Simulation summary

vanadium(IV) telluride (VTe₂) (C2/m) was studied in r2SCAN+rVV10, where its atomic volume equals 25.9 A^3/atom. In experiments on it, the volume is 24.47 Å³/atom (diffraction).

Within r2SCAN+U, BiMn(BO₃)₂ (P-1) is found to have an averaged Bi self-IFC of 149 N/m, an averaged Mn self-IFC of 308 N/m, an averaged B self-IFC of 595 N/m and an averaged O self-IFC of 306 N/m.

Within r2SCAN meta-GGA, TbAsSe (Pnma) (temperature: 300 K) (remark: metallic, and in good metals electrons carry most of the heat; the lattice part leaves out scattering by electrons, so may be too high) is found to have a lattice thermal conductivity (kL) of 5.9 W/mK, an isotopically pure lattice thermal conductivity of 6.0 W/mK, a κ_lat (grain size 100 nm) of 4.5 W/mK, a lattice thermal diffusivity αL of 3.3 mm²/s, an isochoric heat capacity per unit volume of 1.77 MJ/(m³ K) and an anharmonic phonon line width in % of frequency (heat-capacity-weighted average) of 0.71.

Within r2SCAN+U, KFeF4 (Cmcm) is found to have a total magnetic moment per atom of 0.00 μB/atom.